Calculated properties

As measured, Rb2O (Fm-3m) at ambient pressure has a volume of 25.52 Å³/atom (diffraction). antifluorite Rb2O (#225) (at 0.5 GPa) was studied in SCAN, where its cell volume per atom equals 25 Å³ per atom.

MgAl2Se4 (P-42m) (P222 order) was studied in BEEF-vdW, where its cell volume per atom equals 26 Å³ per atom.

Within DFT-r2SCAN, Al4NiCoRu2 (#123) is found to have a cell volume per atom of 12 Å³ per atom.

Within DFT-PBEsol, SnCd5Ca5Li (#44) is found to have a cell volume per atom of 25 Å³ per atom.